Simulation summary

Within RPBE, the (10-11) YbMg₂Bi₂ surface [P-3m1, No. 164] (remark: relaxed again to a volume 8% larger than its try's) is found to have an E_ads(H) from RPBE of 0.56 eV. The (101) surface of Y2Ge [Pnma] was studied in r2SCAN, where its surface formation energy equals 1.08 J/m2. Zr₂Ni₂Cu [Immm, No. 71] was studied in r2SCAN, where its net magnetic moment μ equals 0.00 μB/atom. MnAlSiO₅ [Pnma, No. 62] was studied in r²SCAN+U, where its net magnetic moment μ equals 0.00 μB/atom. Within r²SCAN+rVV10, ZrVW [Imma, No. 74] is found to have a ΔHf of -0.06 eV per atom. Cu2CdGeSe3S [Cm] was studied in r2SCAN, where its net magnetic moment μ equals 0.00 μB/atom. Within r2SCAN, InMo3S3 [P63/m] is found to have a ΔHf of -0.61 eV per atom. Within DD-RSH-CAM with spin-orbit coupling, scheelite-type strontium molybdate [I4₁/a, No. 88] is found to have a calculated bandgap difference (lowest direct − fundamental, DD-RSH-CAM) of 0.00 eV. Within HSE06+D3, Pb₂HgO₂F₂ [C2/m, No. 12] is found to have a net magnetic moment μ of 0.00 μB/atom. As₈Te₃ [R-3m, No. 166] was studied in r²SCAN+rVV10, where its crystallographic density Dx equals 6.06 g cm⁻³, its energy above the lowest-energy combination of other phases equals 46 meV per atom, its atomization energy per atom equals 2.87 eV per atom and its DOS at the Fermi level equals 0.08 per eV per atom. Within HSE06, Cu8SiSe6 [Pmn21] is found to have a calculated lowest direct bandgap of 1.33 eV, a calculated Eg (with SOC) of 1.30 eV, a crystallographic density Dx of 6.17 g cm⁻³ and an energy above the lowest-energy combination of other phases of -8 meV per atom. In the lab, Cu8SiSe6 (phase matching PDF 00-039-1200, Pmn21) shows a band gap of 1.33 eV (film, photoluminescence). In the lab, Cu8SiSe6 (phase not stated) shows a density of 6.27 g/cm³ (theoretical density from X-ray cell). Within HSEsol, MgZn₂O₃ [Cmc2₁, No. 36] is found to have a calculated energy band gap of 3.38 eV. In experiments on MgZn2O3 (alloy, P63mc), the band gap is 3.99 eV (film, optical transmission). Within r2SCAN, MgNi₂Sb [P6₃/mmc, No. 194] is found to have a ΔHf of -0.25 eV per atom. Co₂PdTa₄Se₁₂ [C2/m, No. 12] was studied in r²SCAN+rVV10, where its interlayer sliding barrier equals 3.58 meV Å⁻² and its interlayer slip barrier (harder-to-shear interface if there are two) equals 3.58 meV Å⁻². Within r2SCAN, the (0001) InZr₄N₃ surface [P6₃/mmc, No. 194] is found to have a surface formation energy of 1.88 J/m2. Within r2SCAN, Ti₃Co₂Ga₃ [P-62m, No. 189] is found to have a ΔHf of -0.48 eV per atom. Within r²SCANh, Rb₁₆Li₈TlAl₇H₄₈ [C2/m, No. 12] is found to have a ΔHf of -0.32 eV per atom. Within r2SCAN, Cu4Au3Al [Immm] is found to have a shear elastic modulus of 44 GPa and a Young's modulus E of 120 GPa. Within LDA, the (010) surface of Ti3AlN [Cmcm] is found to have a surface formation energy of 2.43 J/m2. BaSn3O4 [P-3] was studied in r2SCAN, where its mean atomic volume equals 28.4 Å³/atom. Within r²SCAN+rVV10, the (10-1) SbAs₃Te₆ surface [P2₁/m, No. 11] is found to have a surface formation energy of 0.27 J/m2. Within r2SCAN, TmRu3B2 [P6/mmm] is found to have a crystallographic density Dx of 10.61 g cm⁻³, an energy above the lowest-energy combination of other phases of 28 meV per atom and a DOS at the Fermi level of 0.59 per eV per atom. C₂O₂N₂Br₂ [P2₁/c, No. 14] was studied in r²SCAN+rVV10, where its mean atomic volume equals 17.0 Å³/atom. CaPtF6 [R-3] was studied in r²SCAN+rVV10, where its crystallographic density Dx equals 5.21 g cm⁻³, its energy above the lowest-energy combination of other phases equals -84 meV per atom and its atomization energy per atom equals 4.31 eV per atom. Experiment gives it a density of 4.86 g/cm³ (LiSbF6 type, powder).